Calculated properties

Calculations on BiP9 in P21 with hybrid DFT (HSE06) yield a cell volume per atom of 28 Å³/atom.
With DFT (r2SCAN), we obtain for monoclinic Ba2Sc2(B2O5)(BO3)2 in C2/c, #15 a cell volume per atom of 12 Å³/atom. Measurements on Ba2Sc2(B2O5)(BO3)2 (C2/c) find a volume of 12.30 Å³/atom (diffraction).
Calculations on hexagonal Zr2SnN in P63/mmc, #194 with DFT (r2SCAN) yield a cell volume per atom of 17 Å³/atom.
With DFT (r2SCAN), we obtain for Mg3Ni3Al2 in P4/mmm a cell volume per atom of 15 Å³/atom.